First-principles data

DFT (PBEsol) run on HfZr₂SiS₈ (#25) finished: cell volume per atom = 18.8 A^3/atom
DFT (r2SCAN) run on ordered ZnS₀.₅Se₀.₅ (#8) finished: cell volume per atom = 21.1 A^3/atom
WC run on ordered BaFe₂S₁.₅Se₁.₅ (#38) (remark: doubtful) finished: cell volume per atom = 20.1 A^3/atom
DFT (PBE) run on cubic SrRuO₃ (remark: not the ground state) finished: cell volume per atom = 12.5 A^3/atom; vs observed: SrRuO3 (Pnma): volume = 12.08 Å³/atom (diffraction)